When cubic gadolinium gallium garnet (Gd3Ga5O12) (space group Ia-3d) is calculated with HSE06 hybrid DFT, the calculated bandgap is 5.2 eV. As measured, it has a band gap of 5.7 eV (garnet, 298 K).
We ran HSE06+D3 on layered LiVO2 (space group R-3m) and found that its atomic volume is 8 A^3/atom.
When Ni3P (space group I-4) is calculated with revTPSS, the E_form is -0.5 eV/atom. In experiments on it, the formation enthalpy is -52.57 kcal/mol, or -0.5699 eV/atom (298 K).
We ran HSE06+D3 on HoCoO3 (space group Pnma) and found that its E_form is -2.6 eV/atom.
When indium nitride (InN) is calculated with revPBE, the atomic volume is 16 A^3/atom. As measured, InN (P63mc) has a volume of 15.39 Å³/atom (diffraction).
We ran RPBE on Sb5O7I (space group P21/c) (remark: it relaxed far from the starting structure) and found that its E_form is -1.1 eV/atom.
We ran DFT (PBEsol) on CsSc(SeO3)2 (space group Pnma) and found that its lattice parameter a is 17.653 angstrom, its unit cell dimension b is 5.619 angstrom and its c-axis length is 6.953 angstrom. In experiments on it, a = 17.48, b = 5.604, c = 6.992 Å (298 K, diffraction, on the paper's own axes).
When tetragonal neodymium vanadate (NdVO4) (space group I41/amd) is calculated with HSEsol (remark: 4f levels left out), the calculated smallest direct band-gap energy E_g,dir is 4.60 eV. In the lab, it shows an optical gap of 3.72 eV (at room temperature, by reflectance and optical absorption, on a single crystal).
When orthoferrite YFeO3 is calculated with r²SCANh, the atomic volume is 11 A^3/atom. Experiment gives YFeO3 (Pnma) a volume of 11.19 Å³/atom (diffraction).
When geikielite (magnesium titanate) is calculated with DFT (PBEsol), the high-frequency relative permittivity is 4.75.
When NdFeO3 (space group Pnma) is calculated with HSE06 hybrid DFT (remark: 4f levels left out), the calculated smallest direct band-gap energy E_g,dir is 3.63 eV. Experimentally, it has an optical gap of 2.06 eV (orthorhombic).
When orthorhombic heptachromium tricarbide (Cr7C3) (space group Pnma) is calculated with RPBE, the atomic volume is 10 A^3/atom. When Cr7C3 (Pnma) is measured, the volume is 9.63 Å³/atom (diffraction).
When Sr (space group Fm-3m) is calculated with rVV10, the bulk modulus B is 13 GPa. In experiments on Sr (Fm-3m), the bulk modulus is 12 GPa.
When shandite-type Sn2Co3S2 is calculated with optB86b-vdW, the longitudinal elastic wave velocity is 5.13 km/s, the S-wave velocity V_S is 2.89 km/s and the Debye temperature T_D is 384 K.
When orthorhombic silicon diselenide is calculated with LAK, the E_form is -0.5 eV/atom. In experiments on it, the formation enthalpy is -180 kJ/mol (298 K, thermochemical tables).
We ran optB88-vdW on rock-salt SrSe (space group Fm-3m) and found that its elastic stiffness c33 is 105 GPa, its elastic stiffness c44 is 21.4 GPa and its elastic stiffness c66 is 21.4 GPa.
When L12 uranium trialuminide is calculated with DFT (PBEsol), the E_form is -0.1 eV/atom. Experiment gives UAl3 (Pm-3m) a formation enthalpy of -105 kJ/mol (give or take 0.024, at 293 K, by solution calorimetry).
We ran BEEF-vdW on perovskite calcium stannate and found that its bulk modulus B is 138 GPa. Experiment gives CaSnO3 (Pnma) a bulk modulus of 162.6 GPa (single crystal, single-crystal X-ray diffraction under pressure).
We ran rev-vdW-DF2 on Nb2CAs MAX phase (space group P63/mmc) and found that its longitudinal elastic wave velocity is 6.91 km/s, its S-wave velocity V_S is 3.97 km/s and its Debye temperature T_D is 537 K. Experimentally, it has a Debye temperature of 520 K (211 MAX phase, calorimetric).
When ferberite (iron tungstate) is calculated with r2SCAN meta-GGA, the lattice parameter a is 4.692 angstrom, the unit cell dimension b is 5.690 angstrom, the c-axis length is 4.953 angstrom and the angle between the a and c axes is 89.56 °. Measurements on it find a = 4.742, b = 5.716, c = 4.971 Å (single crystal, 300 K, single-crystal XRD, on the paper's own axes).
We ran vdW-DF3-opt2 on trigonal Bi2SrO6 (space group P-31m) and found that its atomic volume is 16 A^3/atom. Experiment gives it a volume of 15.77 Å³/atom (diffraction).
We ran B3LYP on triclinic LiAlPO5H (space group P-1) and found that its calculated bandgap is 8.1 eV.
We ran HSE06 hybrid DFT on wurtzite BeO (space group P63mc) and found that its atomic volume is 7 A^3/atom. Experimentally, it has a volume of 6.90 Å³/atom (diffraction).
We ran DD-r²SCANH with spin-orbit coupling on tetragonal SnGa4Ba4Se12 (space group P-421c) (using the r2SCAN-rVV10 relaxed structure) and found that its calculated smallest direct band-gap energy E_g,dir is 2.75 eV. Experiment gives it a band gap of 2.16 eV (tetragonal).